Calculated properties

HSE06@PBE gives neutral Nb$_{\mathrm{i}}$ in LiAgTaNbO$_{6}$ [C2, #5] (30-atom cell) a calculated largest eigenvalue gap in the neighborhood of the Fermi level of 2.097 eV, a calculated energy of the lowest unoccupied state relative to the highest occupied state of 0.850 eV, a total spin moment per cell of 0.993 Bohr magnetons and a maximum local spin moment of 0.423 Bohr magnetons.

DFT-PBEsol predicts that the (100) LaCu$_{2}$Si$_{2}$ surface [I4/mmm, #139] (8.2 Å film) has a surface energy per unit area of 1.64 J/m^2.

PET-OMat-S (machine-learned potential) gives Co$_{3}$NiSi$_{8}$ [Pm-3m, #221] an average volume per atom of 12.8 Å³ per atom.

RPBE predicts that FePTe$_{3}$ [C2/m, #12] (remark: doubtful) has a density of states within about 0.2 eV of the Fermi energy of 0.680 states/eV per atom.

DFT-r2SCAN predicts that the (11-20) surface of Li4CdP2 [R-3m] (8.7 Å film) has a calculated bandgap energy of 1.26 eV.

rev-vdW-DF2 predicts that an ultrathin sheet of ordered GeS$_{0.5}$Se$_{0.5}$ [Pmc2$_{1}$, #26] (1 layer) has a calculated minimum direct band gap of 1.362 eV. Experimentally, bulk GeS0.5Se0.5 (alloy, Pnma) has a smallest direct gap of 1.38 eV (polarised absorption and photoreflectance).

MACE-MPA-0+D3(BJ) (machine-learned potential) predicts that the (010) surface of InGaN2 [Pmc21] (5.8 Å film) has a surface energy per unit area of 1.58 J/m^2.

DFT-PBE predicts that the (100) PdPtS$_{2}$ surface [P2/m, #10] (15.3 Å film) has a ⟨d$_{NN}$⟩ of 2.312 Å, a distance between the top and bottom atomic planes of the slab of 13.60 Å and a closest atom–atom distance of 2.265 Å.